Ti5MoAu2 (space group P-4m2)
functional: DFT-r2SCAN
formation energy: -0.4 eV per atom

dicalcium silicide (space group No. 225)
functional: DFT-r2SCAN
formation energy: -0.5 eV per atom
expt.: Ca2Si (Pnma): formation enthalpy = -168 kJ/mol, or -0.5804 eV/atom (powder, 298 K, Knudsen effusion mass spectrometry and microbalance)

Ba5OSb2Se (space group No. 123)
functional: TASK
electron effective mass: 0.31 electron masses

YScPdCu (space group Amm2)
functional: PET-OMat-S (machine-learned potential)
volume: 20 Å³ per atom

Pt4Al3Sn5 (space group P-43m)
functional: DFT-r2SCAN
remark: doubtful
density of states within about 0.4 eV of the Fermi level: 0.242 states/eV per atom
energy of mixing from PtSn2 and PtAl2 in the Fm-3m structure: -3.734 meV/atom

C4GePb2Si3 (space group No. 119), on the lattice of Sn2Si3C4Ge
functional: DFT-r2SCAN
density of states within about 0.2 eV of the Fermi level: 0.077 states/eV per atom

AlCd2In3O8 (space group No. 166)
functional: DFT-r2SCAN
highest zone-centre vibration of the computed cell: 633.8 cm⁻¹
energy of mixing from CdAl2O4 and CdIn2O4 in the Fd-3m structure: 29.54 meV/atom

Br6PbRbSb (space group No. 149)
functional: DFT-PBEsol
mean electronic relative permittivity: 3.837
long-wavelength refractive index (mean over directions): 1.959

ClF6Rb (space group No. 166)
functional: optB88-vdW
bulk modulus: 37 GPa

Al2InTe3 (space group No. 12)
functional: r²SCAN+D3(BJ)
mean distance from In to its 4 nearest neighbours: 2.807 Å

C5V4W (space group No. 187)
functional: DFT-PBEsol
density: 7.989 g/cm³
mean distance to the nearest neighbour: 2.107 Å
lattice constant a: 2.831 Å
lattice constant c: 13.41 Å
mean distance from the V site to its 6 nearest neighbours: 2.103 Å

Au3Pt (space group No. 25)
functional: DFT-HSE06
volume: 17 Å³ per atom

MoS2Se2V (space group No. 156), at 1 GPa
functional: HSE12s
largest spin moment on one atom: 1.192 μB

KHF (space group C2/m)
functional: DFT-r2SCAN
formation energy: -1.9 eV per atom

Ag3Al5 (space group No. 187)
functional: DFT-PBEsol
bulk modulus: 97 GPa

Ba2GaO6Ta (space group No. 225)
functional: MACE-MPA-0 (machine-learned potential)
volume: 14 Å³ per atom

Hg2Mg2S3Se (space group No. 160), -3% biaxial strain in the (11-20) plane, other dimensions held
functional: DFT-HSE06
lowest optical phonon at the zone centre (negative if imaginary): 18.91 cm⁻¹

SiZn2 (space group No. 225)
functional: DFT-PBEsol
lowest optical phonon at the zone centre (negative if imaginary): 136.3 cm⁻¹

D0c AlPt3
functional: r²SCAN+SOC
density of states within about 0.4 eV of the Fermi level: 0.499 states/eV per atom

In3AlNAs3 (space group Cm)
functional: DFT-r2SCAN
lowest optical phonon at the zone centre (negative if imaginary): 43.10 cm⁻¹

LuTlS2 (space group R-3m)
functional: PET-MAD-S 1.6 (machine-learned potential)
formation energy: -1.7 eV per atom

MgS3Zn2 (space group No. 156), +1% biaxial strain in the (0001) plane
functional: optPBE-vdW
calculated smallest direct gap: 2.147 eV

cadmium(II) oxide (space group No. 160), +1% uniaxial strain along [0001]
functional: DFT-r2SCAN
lowest optical phonon at the zone centre (negative if imaginary): 44.25 cm⁻¹

AlGa2In3P6 (space group No. 12)
functional: DFT-PBEsol
volume: 18 Å³ per atom